First-principles data

monoclinic Cl5GaMn (C2/c) / HSE06 / computed direct band gap: 4.60 eV
trigonal F6KPuRb (P-31c) / HSE06 / computed direct band gap: 4.00 eV
tetragonal CN2Zn (I-42d) / GW (G₀W₀@r2SCAN) / computed direct band gap: 6.06 eV / Z factor at the valence band edge: 0.79 / QP renormalization factor Z_CBM: 0.84 / computed SOC-corrected band gap: 5.63 eV / computed smallest direct gap including spin–orbit coupling (SOC): 6.06 eV [expt.: band gap 4.32 eV (indirect gap)]
monoclinic As2O8RbTa (C2/m) / HSE06 / computed direct band gap: 4.82 eV / computed SOC-corrected band gap: 4.76 eV / computed smallest direct gap including spin–orbit coupling (SOC): 4.80 eV
rhombohedral AlO12Tc3 (R3c) / HSE06 / computed direct band gap: 4.68 eV / computed SOC-corrected band gap: 4.68 eV
triclinic C13H15Cl2NO2 (P-1) / HSE06 / computed direct band gap: 2.61 eV / computed SOC-corrected band gap: 2.61 eV
triclinic C20H20Br2CuN4O4 (P-1) / HSE06 / computed direct band gap: 3.17 eV
rhombohedral CdF8K3Tl3 (R-3m) / HSE06 / computed direct band gap: 4.79 eV / computed SOC-corrected band gap: 4.60 eV / computed smallest direct gap including spin–orbit coupling (SOC): 4.60 eV
InO3Pr perovskite / HSE06 (remark: 4f levels left out) / computed direct band gap: 4.21 eV
rhombohedral O3PdZn (R-3) / HSE06 / computed direct band gap: 2.90 eV / computed SOC-corrected band gap: 2.77 eV
orthorhombic Ca2CuF6 (Cmce) / r2SCAN+U / computed direct band gap: 3.96 eV
NaGd(SO4)2 (P21/m) / HSE06 / computed direct band gap: 7.33 eV